DFT results

Task: estimate the PBE result for a Ni dopant on a Cu site (Ni_Cu) in CuMgAs in P4/nmm (substituted fraction x = 1/8).
Answer: length of lattice vector a 4.006 Å, unit-cell edge length c 6.270 Å, ⟨dNN⟩ (dopant site, 12-fold coordination) 2.720 Å and relative variation of the volume per atom -0.986 %

Task: estimate the r2SCAN+D3(BJ) result for an As dopant on a S site (As_S) in beta-gallium monosulfide (substituted fraction x = 1/16).
Answer: length of lattice vector a 3.609 Å, unit-cell edge length c 15.31 Å, ⟨dNN⟩ (dopant site, 3-fold coordination) 2.364 Å and relative variation of the volume per atom 0.435 %

Q: What does r²SCAN give for In substituting for Cd (site 6 of 6) in Cd6ZnTe7 in Cm (8.33% In)?
A: The length of lattice vector a is 15.27 Å, the lattice parameter b is 4.607 Å, the unit-cell edge length c is 13.88 Å, the ⟨dNN⟩ (dopant site, 4-fold coordination) is 2.939 Å and the relative variation of the volume per atom is 1.354 %.

Task: estimate the PBE result for CuAs2 in Pnnm.
Answer: length of lattice vector a 4.743 Å, lattice parameter b 6.047 Å, unit-cell edge length c 3.855 Å, density 6.410 g cm⁻³, mean NN distance 2.469 Å and minimum interatomic distance 2.469 Å
Experiment gives CuAs2 (paxite, P21/c) a density of 5.97 g/cm³ (calculated from X-ray cell).

Q: What does PBE give for CdGeAs2 in Amm2?
A: The length of lattice vector a is 8.482 Å, the lattice parameter b is 8.387 Å and the unit-cell edge length c is 12.08 Å.

Q: What does PBEsol give for a Hf dopant on a Lu site (Hf_Lu) in rock-salt lutetium monobismuthide (x_Hf = 6.25%)?
A: The length of lattice vector a is 6.114 Å, the ⟨dNN⟩ (dopant site, 6-fold coordination) is 2.998 Å and the relative variation of the volume per atom is -0.868 %.

Q: What does PBE+D3(BJ) give for Ga3InSe3S in P3m1?
A: The length of lattice vector a is 3.786 Å and the unit-cell edge length c is 15.91 Å.

Q: What does r²SCAN give for an O dopant on a N site (O_N) in wurtzite indium(III) nitride (x_O = 5.56%)?
A: The length of lattice vector a is 3.557 Å, the unit-cell edge length c is 5.745 Å, the ⟨dNN⟩ (dopant site, 4-fold coordination) is 2.236 Å and the relative variation of the volume per atom is 0.592 %.

Task: estimate the PBE result for InAlN2 in Pmn21.
Answer: length of lattice vector a 3.322 Å, lattice parameter b 5.891 Å and unit-cell edge length c 5.338 Å

Q: What does LDA give for orthorhombic nickel monogermanide in Pnma?
A: The length of lattice vector a is 5.272 Å, the lattice parameter b is 3.408 Å, the unit-cell edge length c is 5.693 Å, the density is 8.528 g cm⁻³, the mean NN distance is 2.302 Å and the minimum interatomic distance is 2.302 Å.
As measured, it has a = 5.381, b = 3.428, c = 5.811 Å (on the paper's own axes).

Task: estimate the PBE result for BST 50/50 (BaSrTi2O6) in P4mm.
Answer: length of lattice vector a 3.958 Å and unit-cell edge length c 8.176 Å

Q: What does rVV10 give for a P dopant on a S site (P_S) (next to 3 Hf) in TiHfS2Se2 in P3m1 (substituted fraction x = 1/8)?
A: The length of lattice vector a is 3.628 Å, the unit-cell edge length c is 11.79 Å, the ⟨dNN⟩ (dopant site, 3-fold coordination) is 2.554 Å and the relative variation of the volume per atom is -1.502 %.

Task: estimate the r2SCAN+D3(BJ) result for orthorhombic antimony(III) selenide.
Answer: length of lattice vector a 12.02 Å, lattice parameter b 3.984 Å and unit-cell edge length c 11.57 Å
Experiment gives it a = 11.68 Å (300 K, on the paper's own axes).

Task: estimate the PBE result for Zn substituting for Ga (site 2 of 7) in Ga7AlN2P6 in R3m (14.3% Zn).
Answer: length of lattice vector a 3.684 Å, unit-cell edge length c 74.22 Å, average distance from the dopant atom to the nearest neighboring atom 2.008 Å and relative variation of the volume per atom -1.155 %

Task: estimate the r²SCAN result for RuGe in Pm-3m.
Answer: length of lattice vector a 3.013 Å

Q: What does r²SCAN give for Ga substituting for Ge (site 12 of 13) in Ge13Si in R3m (7.69% Ga)?
A: The length of lattice vector a is 3.994 Å, the unit-cell edge length c is 68.90 Å, the ⟨dNN⟩ (dopant site, 4-fold coordination) is 2.464 Å and the relative variation of the volume per atom is 0.218 %.